Computed values

LiPd2H2 (space group I4/mmm) by PBEsol => magnetic moment 0.00 μ_B/atom
monoclinic bismuth bromide BiBr3 (space group C2/m) by r²SCAN+D4 => formation energy from the elements -0.83 eV atom⁻¹ [experimental value: BiBr3 (P21/c): formation enthalpy -276 kJ/mol, or -0.715 eV per atom (at 298 K)]
monoclinic Ca1 F4 O1 Ti1 (space group P21/c) by r2SCAN => formation energy from the elements -3.85 eV atom⁻¹
rhombohedral silver indium sulfide AgInS2 (space group R-3m) by r²SCAN+rVV10 => DOS effective mass of electrons m_de 1.13 m_0, lightest principal electron mass 0.34 m_0, m*_e along the heaviest axis 0.45 m_0, CB to CB+1 separation ΔE at the CBM k-point 3.12 eV, m*_DOS,h 5.19 m_0, hole effective mass in the lightest direction 0.35 m_0
Heusler MgNi2Sb by r2SCAN => spectral width of the transparent region above the lowest plasmon frequency 0.00 eV, spectral width of the hyperbolic region 0.00 eV, C* (CIE L*C*h) 14, lightness L* 82, CIELAB a* -8, b* color value (+ yellow, − blue) 12
trigonal As2 Lu3 Te1 (space group P-3m1) by r2SCAN => intrinsic resistivity at 300 K 18.5 μΩ-cm
orthorhombic lithium gold iodide LiAu2I3 (space group Fmmm) by r²SCAN+rVV10 => magnetic moment 0.00 μ_B/atom
orthorhombic intermetallic RbCd2 (space group Imma) by r2SCAN => volume 33.7 Å³/atom
orthorhombic B1 Eu1 N1 (space group Cmcm) by r2SCAN => harmonic vibrational heat capacity per unit volume at 298 K calculated with r2SCAN 2.35 MJ/(m³·K)
orthorhombic magnesium cadmium tin oxide MgCdSn2O6 (space group Amm2) by HSE06 => calculated direct band gap 3.13 eV, ρ 6.82 g/cc, energy relative to competing phases 148 meV atom⁻¹
tetragonal cesium copper sulfide CsCu2S2 (space group I4/mmm) by r2SCAN => volume 21.6 Å³/atom
tetragonal silver aluminum telluride AgAlTe2 (space group P-4m2) by r²SCAN+rVV10 => ρ 5.35 g/cc, energy relative to competing phases 30 meV atom⁻¹, E_coh 3.33 eV atom⁻¹
PdSeS (space group P213) by r2SCAN => ρ 6.41 g/cc, energy relative to competing phases 78 meV atom⁻¹, E_coh 3.45 eV atom⁻¹, N(E_F) 0.63 per eV per atom
K2ZrSe3 (space group C2/m) by r2SCAN => ρ 3.20 g/cc, energy relative to competing phases 82 meV atom⁻¹, E_coh 4.00 eV atom⁻¹
cubic thorium mercury telluride Th2HgTe (space group Fm-3m) by r²SCAN+rVV10 => magnetic moment 0.00 μ_B/atom
cubic intermetallic RhSn2 (space group Fm-3m) by r2SCAN => calculated band-gap energy 0.00 eV [experimental value: RhSn2 (C16, I4/mcm): band gap 0 eV (a metal, no gap)]
orthorhombic copper mercury sulfide Cu2HgS3 (space group Imm2) by r2SCAN => smallest eigenvalue of the plasma frequency tensor 2.81 eV, flat-surface solar absorptance 46 %, visible light transmittance of a film 200 nm thick 15 %
rhombohedral F6 Ge1 Pb1 (space group R-3m) by r2SCAN => formation energy from the elements -2.68 eV atom⁻¹
rhombohedral sodium silver scandium sulfide NaAgSc2S4 (space group R-3m) by r²SCAN, of the electrons alone => refr. index 2.549, refractive index anisotropy (Δn) 0.338
monoclinic lithium phosphide LiP2 (space group P2/m) by r2SCAN => formation energy from the elements -0.35 eV atom⁻¹
monoclinic bismuth gallium oxide BiGaO3 (space group Cm) by PBEsol => volume 12.9 Å³/atom
hexagonal intermetallic LaMgCu2 (space group P63/mmc) by r2SCAN => line resistivity at 8 nm linewidth and 300 K (square cross-section, r2SCAN) 39.1 μΩ-cm
marcasite-type RuTe2 (space group Pnnm), temperature: 300 by r2SCAN => four-phonon scattering fraction for heat-carrying modes at 300 K from the Boltzmann transport equation with r2SCAN 4 %, phonon MFP at 50% of cumulative κ_L at 300 K from the Boltzmann transport equation with r2SCAN 72.3 nm
cubic sodium hydride NaH (space group F-43m) by HSE06 => calculated direct band gap 5.40 eV